Simulation summary

NbFeTe5 (Cmcm) / r2SCAN+rVV10 / states at Fermi level with spin-orbit coupling: 0.31 per eV per atom
Al12Au7Ca2 (P-3) / r²SCAN / plasma frequency: 4.48 eV / rms Fermi velocity: 6.62 ×10⁵ m/s / resistivity times mean free path: 17.3 ×10⁻¹⁶ Ω m² / lowest plasma frequency: 4.16 eV / highest plasma frequency: 5.07 eV / resistivity times mean free path along best axis: 13.6 ×10⁻¹⁶ Ω m²
BaSrAu4 (P6/mmm) / r²SCAN / interband ε2 (0.5 eV): 34 / interband ε2 (0.75 eV): 15 / interband ε2 (1 eV): 5.4 / interband ε2 (1.25 eV): 4.5 / interband ε2 (1.5 eV): 8.0 / interband ε2 (2 eV): 14
BeGeP2 (I-42d) / r²SCAN / bulk over shear modulus: 1.28 / longitudinal sound speed: 7.38 km/s / transverse sound speed: 4.56 km/s / mean sound speed: 5.03 km/s / Debye temperature: 577 K / minimum lattice thermal conductivity: 1.4 W/(m K)
Sr6N3ClF2 (P-3m1) / HSE06 / computed least direct gap: 2.78 eV / computed band gap with spin-orbit coupling: 2.64 eV
SrAg6Al6 (Immm) / r²SCAN / states at the Fermi level: 0.24 per eV per atom
Zr4N3 (C2/m) / r²SCAN / reflectance (450 nm): 43 % / reflectance (550 nm): 48 % / reflectance (633 nm): 53 % / reflectance (650 nm): 53 %
C14H16N2O (P-1) / r2SCAN+rVV10 / mean Bader charge (C): 0.20 e / mean Bader charge (H): 0.07 e / mean Bader charge (O): -1.26 e / mean Bader charge (N): -1.31 e
Y2La2O (P4/mmm) / r2SCAN+rVV10 / quadrupole coupling size (O): 1.50 MHz / highest NQR line (O): 0.449 MHz
C2H2O4·2H2O (P21/c) / r2SCAN+rVV10 / volume: 8 Å³ per atom; vs experimental value: volume = 8.83 Å³/atom (293 K, diffraction)
AgCoCl4 (P2/c) / r2SCAN+U+rVV10 / electron mass within layers: 2.4 m_e / electron density of states mass: 2.9 m_e / effective density of conduction states at 300 K: 1.3e+20 per cm³ / distance to the next conduction band of its spin: 0.12 eV / hole mass: 2.1 m_e / hole mass within layers: 1.6 m_e
Cd4TeSe3 (Pmm2) / r2SCAN+rVV10 / bulk over shear modulus: 3.56 / longitudinal sound speed: 3.51 km/s / transverse sound speed: 1.58 km/s / mean sound speed: 1.79 km/s / Debye temperature: 171 K / minimum lattice thermal conductivity: 0.39 W/(m K)
Eu5Li2O8 (C2/m) / r²SCAN / states at the Fermi level: 0.97 per eV per atom
Np3ScK2O12 (R-3m) / r²SCAN / states at Fermi level with spin-orbit coupling: 0.53 per eV per atom
UCs2OBr5 (I4mm) / r2SCAN+U / field gradient Vzz (Cs): 1.64 ×10²¹ V/m² / field gradient's asymmetry (Cs): 0.29 / quadrupole coupling size (Cs): 0.136 MHz / highest NQR line (Cs): 0.029 MHz / field gradient Vzz (O): -0.184 ×10²¹ V/m² / field gradient's asymmetry (O): 0.00
SbI5F6 (P-1) / r2SCAN+rVV10 / formation energy: -1.4 eV per atom